Compound & Symmetry & Case & Functional & Remark & Result & expt. \\
\hline
CuO2F & C2221 & -3% biaxial strain in the (001) plane, other dimensions held & r²SCAN+D3(BJ) & - & N(E) within ~0.2 eV of EF 0.158 states/eV per atom; strain energy 14.73 meV/atom; mean biaxial stress (tension positive) -7.411 GPa & - \\
trigonal PtCu₃Al₆ & P3m1 & +2.4% (0001) biaxial strain, out-of-plane dimension fixed & r²SCAN & - & N(E) within ~0.2 eV of EF 0.269 states/eV per atom; strain energy 15.18 meV/atom; mean biaxial stress (tension positive) 6.404 GPa & - \\
rhombohedral LaLuAsBi & R3m & - & GGA-PBEsol & - & N(E) within ~0.2 eV of EF 0.188 states/eV per atom; average band velocity magnitude at EF 5.867 10⁵ m/s & - \\
tetragonal Ta₅RuGe₂ & P-4m2 & - & optB88-vdW & - & N(E) within ~0.2 eV of EF 0.434 states/eV per atom & - \\
tetragonal TaW₆Ru & P4/mmm & - & rSCAN & - & N(E) within ~0.2 eV of EF 0.664 states/eV per atom & - \\
tetragonal Cu₃CS₄ & I-42m & uniaxially strained by +0.5% along [001] & GGA-PBEsol & doubtful: the average over energy may be far from the value at the Fermi level itself, and can even change the other way & N(E) within ~0.2 eV of EF 0.615 states/eV per atom & - \\
monoclinic TiNbPd₄ & C2/m & fixed TiVPd₄ cell & r²SCAN+SOC & - & N(E) within ~0.2 eV of EF 0.679 states/eV per atom & - \\
orthorhombic ZrSe₃ & Cmcm & fixed TiSe₃ cell & LDA & - & N(E) within ~0.2 eV of EF 0.293 states/eV per atom & - \\
cubic GdAu₂Mg & Fm-3m & fixed GdAu₂Li cell & TASK & - & N(E) within ~0.2 eV of EF 0.495 states/eV per atom; average band velocity magnitude at EF 8.048 10⁵ m/s; spin polarization ratio near the Fermi energy -1.98 %; largest single-site spin moment (m_max) 6.837 μ_B & - \\
rhombohedral Mg₄RhPd₂Ag & R-3m & under biaxial strain of +3% in the (0001) plane & vdW-DF3-opt1 & - & N(E) within ~0.2 eV of EF 0.429 states/eV per atom & - \\
rhombohedral Fe₃Ge₂ & R-3m & magnetic moments in a 120° arrangement & HSE06 & - & N(E) within ~0.2 eV of EF 0.402 states/eV per atom; largest single-site spin moment (m_max) 2.559 μ_B & - \\
monoclinic CrPTe₃ & C2/m & - & rev-vdW-DF2 & - & N(E) within ~0.2 eV of EF 0.364 states/eV per atom; spin polarization ratio near the Fermi energy -3.19 %; largest single-site spin moment (m_max) 2.810 μ_B & - \\
cubic Au₄CuIn & F-43m & - & GGA-PBEsol & - & N(E) within ~0.2 eV of EF 0.385 states/eV per atom & - \\
h-ZrRuP & - & +1% (11-20) biaxial strain, out-of-plane dimension fixed & LDA & doubtful: the average over energy may be far from the value at the Fermi level itself, and can even change the other way & N(E) within ~0.2 eV of EF 0.654 states/eV per atom & - \\
orthorhombic Co₂Ag₃Cu₃ & Amm2 & [010]–[001] shear strain: +1.5% & r²SCAN & - & N(E) within ~0.2 eV of EF 0.425 states/eV per atom; spin polarization ratio near the Fermi energy -35.37 %; largest single-site spin moment (m_max) 1.875 μ_B; strain energy 0.782 meV/atom; τ_shear 1.188 GPa & - \\
ThCr2Si2-type SmCo₂P₂ & - & uniaxially strained by +1.6% along [001] & BEEF-vdW & - & N(E) within ~0.2 eV of EF 1.701 states/eV per atom; spin polarization ratio near the Fermi energy 71.23 %; largest single-site spin moment (m_max) 5.425 μ_B; strain energy 0.440 meV/atom; uniaxial stress (tension positive) 0.538 GPa & - \\
YPd2Sn2 & I4/mmm & - & HSE12 & - & N(E) within ~0.2 eV of EF 0.365 states/eV per atom & - \\
full-Heusler MnCo₂Si & - & - & LDA & - & N(E) within ~0.2 eV of EF 0.391 states/eV per atom; average band velocity magnitude at EF 4.181 10⁵ m/s; spin polarization ratio near the Fermi energy 50.51 %; largest single-site spin moment (m_max) 2.780 μ_B & ordered moment 3.57 μB (Heusler, for Mn) \\
tetragonal TiPt₈ & I4/mmm & - & GGA-PBEsol & - & N(E) within ~0.2 eV of EF 0.909 states/eV per atom & - \\
hexagonal RbZrBr₃ & P6₃/mmc & fixed RbTiBr₃ cell & r²SCAN & doubtful: it relaxed to a cell whose proportions differ from the given one's by over 8% & N(E) within ~0.2 eV of EF 0.755 states/eV per atom & - \\
tetragonal UPt₂P₂ & P4/nmm & - & HISS & - & N(E) within ~0.2 eV of EF 0.319 states/eV per atom; spin polarization ratio near the Fermi energy 28.63 %; largest single-site spin moment (m_max) 2.071 μ_B & - \\
trigonal MoCr₃Al₂C₂ & P3m1 & - & LDA & - & N(E) within ~0.2 eV of EF 0.732 states/eV per atom & - \\
orthorhombic Mo₅Sn & Cmmm & fixed Ta₅Sn cell & r²SCAN & - & N(E) within ~0.2 eV of EF 1.022 states/eV per atom & - \\
cubic CuAuAgIn & F-43m & - & LAK & - & N(E) within ~0.2 eV of EF 0.248 states/eV per atom; average band velocity magnitude at EF 14.12 10⁵ m/s & - \\
tetragonal La₃YIn₄ & P4/mmm & uniaxially strained by +4.5% along [100] & HSE06 & - & N(E) within ~0.2 eV of EF 0.351 states/eV per atom & - \\
delafossite CuMnO₂ & R-3m & - & r²SCAN & - & N(E) within ~0.2 eV of EF 0.403 states/eV per atom; average band velocity magnitude at EF 2.074 10⁵ m/s; spin polarization ratio near the Fermi energy 100 %; largest single-site spin moment (m_max) 3.881 μ_B & CuMnO2 (triclinic low-temperature crednerite (C-1 setting), P-1): ordered moment 3.03 μB (for Mn, 4 K, neutron powder diffraction) \\
orthorhombic MgNiGe₂ & Cmcm & - & SOGGA & - & N(E) within ~0.2 eV of EF 0.321 states/eV per atom & - \\
rhombohedral Au₅Sn & R32 & - & WC & doubtful: the k-mesh, or the interpolation on it, may be too coarse & N(E) within ~0.2 eV of EF 0.281 states/eV per atom & - \\
tetragonal Ta₂WGe₂ & P4/mbm & - & SOGGA & - & N(E) within ~0.2 eV of EF 0.541 states/eV per atom & - \\
Cu2In3Sb2 & C2/m & - & r²SCAN & - & N(E) within ~0.2 eV of EF 0.356 states/eV per atom & - \\
trigonal Nb₃Co₂NiSi₃ & P3m1 & - & LAK & - & N(E) within ~0.2 eV of EF 0.321 states/eV per atom & - \\
tetragonal RuSe₂ & P4₂/mnm & - & HSE06 & doubtful: the average over energy may be far from the value at the Fermi level itself, and can even change the other way & N(E) within ~0.2 eV of EF 0.299 states/eV per atom & - \\